Calculated properties

Pd2CuAl in Fmmm | HISS | cell volume per atom 13.6 A^3/atom
AlCuTa in P4/nmm, tetragonal | r²SCAN+SOC | cell volume per atom 15.3 A^3/atom
In3AuAs4 in I-42m | r²SCAN+SOC | cell volume per atom 27.4 A^3/atom
cubic antiperovskite Ca3GeO in Pm-3m | SG4 | cell volume per atom 20.6 A^3/atom [experiment: volume 21.14 Å³/atom (diffraction)]